Computed values

Q: What does MACE-MPA-0 (machine-learned potential) give for Ru2IrNi2Al5 [P4mm]?
A: The G_H is 104.7 GPa, the E_VRH is 266.1 GPa, the stiffness matrix element C11 is 313.5 GPa, the stiffness matrix element C12 is 132.7 GPa, the stiffness matrix element C13 is 130.8 GPa and the stiffness matrix element C33 is 329.6 GPa.

Task: estimate the PBEsol0 result for ordered In0.5Ga0.5As [P3m1].
Answer: computed bandgap 0.00 eV
Experiment gives In0.5Ga0.5As (alloy, F-43m) a band gap of 0.72 eV (polycrystal, 300 K, direct, n = 5e16 to 2.5e18 cm-3, photoconductivity).

Task: estimate the EAM (force field) result for Ta2MoCo9 [R3m] (-1.6% biaxial strain in the (0001) plane).
Answer: cell volume per atom 12.0 Å³/atom

Q: What does HSE give for Li6SiWTe8 [P-42m] (remark: doubtful: the gap is so narrow that the bands may be crossed or inverted)?
A: The computed lowest direct bandgap is 0.400 eV.

Task: estimate the GGA-PBEsol result for Na2FBr [R-3m] (on the lattice of Na2FCl).
Answer: average distance from each atom to its closest neighbor 2.488 Å and ⟨d⟩ from the Br site to its 6 NNs 2.772 Å

Task: estimate the GGA-PBE result for SrPbHf2O6 [I4mm].
Answer: effective mass of electrons 0.42 m_0

Task: estimate the revPBE result for LiCa4GaAs4 [Cm].
Answer: effective mass of electrons 0.14 m_0

Task: estimate the GGA-PBE result for YGaAl4N6 [Cm].
Answer: cell volume per atom 11.9 Å³/atom

Task: estimate the GGA-PBEsol result for FeCoNi [Imm2] (-1% uniaxial strain along [010]).
Answer: computed bandgap 0.00 eV

Task: estimate the SevenNet-l3i5 (machine-learned potential) result for TiMoN2 [Pmm2].
Answer: G_H 104.8 GPa, E_VRH 277.1 GPa, Poisson's ratio (Voigt–Reuss–Hill average) 0.322, polycrystalline P-wave velocity 7.561 km/s, shear sound speed (polycrystalline) 3.873 km/s and θ_D from the mean sound velocity 595.3 K

Task: estimate the RPBE result for TaW [Cmmm] (remark: doubtful: it includes the strain energy of another functional's geometry).
Answer: formation enthalpy -0.02 eV atom⁻¹

Task: estimate the GGA-PBEsol result for W2RuAl5 [P4/mmm].
Answer: crystal density 8.515 g/cm^3, average distance from each atom to its closest neighbor 2.684 Å, cell parameter a 3.795 Å, c-axis length 8.173 Å and ⟨d⟩ from the Ru site to its 12 NNs 2.727 Å

Q: What does r²SCAN give for BaS (barium sulfide) [P63/mmc] (initially wurtzite)?
A: The cell volume per atom is 40.0 Å³/atom.
Experiment gives BaS (Fm-3m) a volume of 32.58 Å³/atom (diffraction).

Q: What does GGA-PBEsol give for hexagonal lanthana (under biaxial strain of -3% in the (0001) plane) (remark: without LO-TO splitting)?
A: The highest-frequency Γ mode without LO–TO splitting is 446 cm-1.
When unstrained La2O3 (P-3m1) is measured, the highest zone-centre phonon is 408 cm⁻¹ (single crystal, Raman spectroscopy).

Task: estimate the r²SCAN result for Sn3Si3C4Ge2 [P3m1] (at 20 GPa).
Answer: density of states within about 0.4 eV of the Fermi energy 0.136 states/eV per atom

Task: estimate the HSEsol result for a two-dimensional crystal of TiSe2 (titanium diselenide).
Answer: computed bandgap 0.00 eV